Simulation summary

TiZn$_2$ (Fd-3m) by r2SCAN meta-GGA (remark: without LO-TO splitting) → highest-frequency Γ mode without LO–TO splitting 324 1/cm
ordered Sn$_{0.75}$Si$_{0.25}$O$_2$ (Immm) by MACE-MPA-0 (machine-learned potential) (remark: without LO-TO splitting) → highest-frequency Γ mode without LO–TO splitting 772 1/cm
ordered Nb$_{0.5}$Ta$_{0.5}$Si$_2$ (F222) by PET-OMAD-S (machine-learned potential) (remark: without LO-TO splitting) → highest-frequency Γ mode without LO–TO splitting 409 1/cm
HfPtS$_2$Se$_2$ (Pm), [010], [100] shear strain component = +4.5% by PBE+D3(BJ) (remark: without LO-TO splitting) → highest-frequency Γ mode without LO–TO splitting 329 1/cm
ClCr$_2$P (P-4m2) by SevenNet-0 (machine-learned potential) (remark: without LO-TO splitting) → highest-frequency Γ mode without LO–TO splitting 395 1/cm
In2GaAs3 (Imm2), +2% biaxial strain in the (001) plane, other dimensions held by DFT (PBE) (remark: without LO-TO splitting) → highest-frequency Γ mode without LO–TO splitting 223 1/cm
CN$_4$Nb$_2$Ti$_3$ (R3m) by PET-OMAD-S (machine-learned potential) (remark: without LO-TO splitting) → highest-frequency Γ mode without LO–TO splitting 681 1/cm
α-CsCl (Pm-3m), +1.5% biaxial strain in the (001) plane by DFT (PBE) (remark: without LO-TO splitting) → highest-frequency Γ mode without LO–TO splitting 67 1/cm; vs measured: CsCl (Pm-3m): highest zone-centre phonon 101 cm⁻¹ (film, far-infrared transmission)
ordered Cd$_{0.25}$Hg$_{0.75}$Se (P-43m), -1.5% isotropic strain within the (001) plane by DFT-LDA (remark: without LO-TO splitting) → highest-frequency Γ mode without LO–TO splitting 192 1/cm
magnesium silicon nitride (R3m), using the MgGeN$_2$ cell parameters by PW91 (remark: without LO-TO splitting) → highest-frequency Γ mode without LO–TO splitting 947 1/cm; vs measured: unstrained MgSiN2 (wurtzite-derived orthorhombic, Pna21): highest zone-centre phonon 1026 cm⁻¹ (powder, Raman)
zinc-blende cuprous chloride, under uniaxial strain of +4.5% in the [110] direction by GFN1-xTB (tight binding) (remark: without LO-TO splitting) → highest-frequency Γ mode without LO–TO splitting 219 1/cm; vs measured: unstrained CuCl (F-43m): highest zone-centre phonon 166 cm⁻¹ (4.2 K, inelastic neutron scattering)
CLi (Immm), (100) in-plane biaxial strain of -2.25%, no out-of-plane cell relaxation by DFT (PBE) (remark: without LO-TO splitting) → highest-frequency Γ mode without LO–TO splitting 1902 1/cm; vs measured: unstrained CLi (Immm): highest zone-centre phonon 1872 cm⁻¹ (powder, Raman at room temperature)
AlNb$_3$Ru$_8$ (R3m) by SevenNet-0 (machine-learned potential) (remark: without LO-TO splitting) → highest-frequency Γ mode without LO–TO splitting 352 1/cm
tetragonal hafnium dioxide, under an applied pressure of 2 GPa by MACE-MPA-0+D3(BJ) (machine-learned potential) (remark: without LO-TO splitting) → highest-frequency Γ mode without LO–TO splitting 674 1/cm; vs measured: HfO2 (monoclinic, P21/c) at ambient pressure: highest zone-centre phonon 774 cm⁻¹ (highest Raman-active mode, Raman spectroscopy)
NaCl-type silver(I) chloride, (111) in-plane biaxial strain of +2.4%, no out-of-plane cell relaxation by MACE-MPA-0 (machine-learned potential) (remark: without LO-TO splitting) → highest-frequency Γ mode without LO–TO splitting 65 1/cm; vs measured: unstrained AgCl (Fm-3m): highest zone-centre phonon 119 cm⁻¹ (25 K, far-infrared reflection)
cubic lutetium dihydride, +1.5% isotropic strain within the (110) plane by DFT (PBEsol) (remark: without LO-TO splitting) → highest-frequency Γ mode without LO–TO splitting 1183 1/cm; vs measured: unstrained LuH2 (Fm-3m): highest zone-centre phonon 1200 cm⁻¹ (powder, Raman spectroscopy)
chromium orthoniobate (Pmn2$_1$) by DFT (PBEsol) (remark: without LO-TO splitting) → highest-frequency Γ mode without LO–TO splitting 683 1/cm
L12 NbRu$_3$ (Pm-3m), -2.4% isotropic strain within the (001) plane by DFT (PBEsol) (remark: without LO-TO splitting) → highest-frequency Γ mode without LO–TO splitting 227 1/cm
tungsten disulphide (P6$_3$/mmc) by r²SCAN+D3(BJ)-ATM (remark: without LO-TO splitting) → highest-frequency Γ mode without LO–TO splitting 443 1/cm; vs measured: highest zone-centre phonon 438 cm⁻¹ (at 300 K, by infrared reflectance, on a pressed pellet)
AlAs$_2$In$_5$P$_4$ (Cm) by DFT (PBEsol) (remark: without LO-TO splitting) → highest-frequency Γ mode without LO–TO splitting 395 1/cm
ordered In$_{0.5}$Ga$_{0.5}$P (R3m), using the InGaAs$_2$ cell parameters by DFT (PBEsol) (remark: without LO-TO splitting) → highest-frequency Γ mode without LO–TO splitting 299 1/cm; vs measured: unstrained In0.5Ga0.5P (alloy, F-43m): highest zone-centre phonon 372 cm⁻¹ (infrared transmission)
Co$_6$GaN$_2$Pd (P4/mmm) by MACE-MPA-0 (machine-learned potential) (remark: without LO-TO splitting) → highest-frequency Γ mode without LO–TO splitting 498 1/cm
WC-type MoN (P-6m2), -3% biaxial strain in the (0001) plane by DFT (PBEsol) (remark: without LO-TO splitting) → highest-frequency Γ mode without LO–TO splitting 550 1/cm
rock-salt TiN (Fm-3m), -1.5% biaxial strain in the (110) plane by PET-OMat-S (machine-learned potential) (remark: without LO-TO splitting) → highest-frequency Γ mode without LO–TO splitting 533 1/cm
AlInPSb (Pmm2) by DFT (PBE) (remark: without LO-TO splitting) → highest-frequency Γ mode without LO–TO splitting 350 1/cm
GeZn$_5$ (R32) by PET-OMat-S (machine-learned potential) (remark: doubtful: it relaxed to a cell whose proportions differ from the given one's by over 8%; without LO-TO splitting) → highest-frequency Γ mode without LO–TO splitting 170 1/cm
Al$_2$BaO$_6$Zr (R32) by SevenNet-l3i5 (machine-learned potential) (remark: without LO-TO splitting) → highest-frequency Γ mode without LO–TO splitting 719 1/cm
potassium metaarsenite (R-3m) by r2SCAN meta-GGA (remark: without LO-TO splitting) → highest-frequency Γ mode without LO–TO splitting 446 1/cm
1T-VTe2 (P-3m1) by DFT-LDA (remark: without LO-TO splitting) → highest-frequency Γ mode without LO–TO splitting 297 1/cm
S$_{10}$SbTa$_3$ (Pm) by MACE-MPA-0+D3(BJ) (machine-learned potential) (remark: doubtful: it relaxed to a cell whose proportions differ from the given one's by over 8%; without LO-TO splitting) → highest-frequency Γ mode without LO–TO splitting 402 1/cm
cuprite dicopper oxide, +0.8% isotropic strain within the (001) plane by rigid-ion Morse (force field) (remark: without LO-TO splitting) → highest-frequency Γ mode without LO–TO splitting 714 1/cm; vs measured: unstrained Cu2O (cuprite, Pn-3m): highest zone-centre phonon 605 cm⁻¹ (single crystal, infrared reflectance with Kramers-Kronig transformation)
Ge2Si (I-4m2), -1% biaxial strain in the (110) plane by PET-MAD-S 1.6 (machine-learned potential) (remark: without LO-TO splitting) → highest-frequency Γ mode without LO–TO splitting 403 1/cm